compound, space group, system, measured, theory, remark, result
antiperovskite SnSc3C, -, -, -, PET-OMAD-S (machine-learned potential), -, Poisson's ratio (Hill average) 0.183; longitudinal speed of sound in a polycrystal 6.600 km/s; transverse speed of sound in a polycrystal 4.111 km/s; elastic Debye temperature 514.9 K
AlAgSe2, R-3m, -, AlAgSe2 (I-42d): band gap = 2.55 eV, PBEsol+D3, -, calculated smallest direct gap 1.172 eV
SrBaCs2Cl6, P4/m, -, -, ωB97X, -, highest zone-centre vibration of the computed cell 235.1 cm⁻¹
CuAl2Se3I, Cm, -, -, LDA, doubtful: it includes the strain energy of another functional's geometry, energy of formation -0.72 eV per atom
CuNa2AsTe4, I-42m, -, -, WC, -, density of states within about 0.2 eV of the Fermi level 0.682 states/eV per atom
tetragonal Cu3AsS4, -, +1% strain applied along the [100] axis, unstrained Cu3AsS4 (I-42m): band gap = 1.2 eV, HSE03, doubtful, calculated smallest direct gap 1.004 eV
Ti2LaKO6, Imm2, lattice parameters set to KLaSn2O6 values, -, BEEF-vdW, -, calculated smallest direct gap 2.426 eV
ZnAuCuGeTe4, I-4, -, -, HSE06, -, volume 28.8 Å³ per atom
PdAl, P213, -, -, MEAM (force field), without LO-TO splitting, top optical phonon 311 cm⁻¹
Ca6Se3S2, C2/m, -, -, HSE06, -, density 3.041 g/cm³; mean distance to the nearest neighbour 2.875 Å; lattice constant a 7.108 Å; lattice constant b 12.37 Å; lattice constant c 7.120 Å; β of the conventional cell 109.1 °
PdPt3Y2Si2, P3m1, -, -, TM, -, density of states within about 0.2 eV of the Fermi level 0.432 states/eV per atom
YNiZn4, R3m, -, -, HSE06, -, density of states within about 0.2 eV of the Fermi level 0.478 states/eV per atom
Cu2Pd3Ge, Cmmm, -2% strain applied along the [010] axis, -, HSE06, -, volume 13.8 Å³ per atom
BaSiN2, I-42d, -, "BaSiN2 (Cmce): band gap = 4.1 eV (powder, diffuse reflectance)", GW (G0W0@r2SCAN), -, calculated band gap 3.37 eV
Hf2SnS4Se2, Cm, -, -, r2SCAN+D3(BJ), -, lowest optical phonon at the zone centre (negative if imaginary) 51.60 cm⁻¹
Cu2AgFrSe2, C2/m, -, -, r²SCAN, -, energy of formation -0.51 eV per atom
fergusonite TaLuO4, C2/c, -, TaLuO4 (phase not stated): density = 9.75 g/cm³, HSE06, -, density 9.775 g/cm³; mean distance to the nearest neighbour 1.952 Å; lattice constant a 6.912 Å; lattice constant b 10.86 Å; lattice constant c 5.022 Å; β of the conventional cell 130.8 °
LuBS3, C2/m, lattice parameters set to LaBS3 values, -, PBEsol, without LO-TO splitting, top optical phonon 672 cm⁻¹
V4NbZr, F-43m, -, -, PET-OMat-S (machine-learned potential), -, volume 15.9 Å³ per atom
GaInW2O8, Imm2, at a pressure of 6 GPa, -, PBEsol, -, volume 11.0 Å³ per atom
SnHf2GeO8, Cmmm, -, -, MGGAC, -, calculated band gap 2.99 eV
Ag3CaGe, P4mm, -, -, HSE06, -, density of states within about 0.2 eV of the Fermi level 0.388 states/eV per atom
Zn4Sb2IBr, I-4, -, -, PET-OMAD-S (machine-learned potential), -, lowest optical phonon at the zone centre (negative if imaginary) 33.97 cm⁻¹
MgCd2ZnSe4, P-42m, -, -, r²SCAN, -, energy of formation -0.95 eV per atom